DFT results

Calculations on rock-salt HgS with DFT (r2SCAN) yield a bulk modulus of 77 GPa. Measurements on HgS (P3221) find a bulk modulus of 19.4 GPa (powder, high-pressure X-ray diffraction to 20 GPa).
Calculations on wurtzite HgSe (keeping the CdSe lattice) with PBE+D3(BJ) (remark: doubtful) yield a Hill shear modulus of 9.07 GPa, a VRH Young's modulus of 25.83 GPa, a C11 of 68.51 GPa, a C12 of 55.64 GPa, a C13 of 44.34 GPa and a C33 of 84.32 GPa. In experiments on unstrained HgSe (F-43m), the shear modulus is 14.8 GPa (isotropic average of measured elastic constants).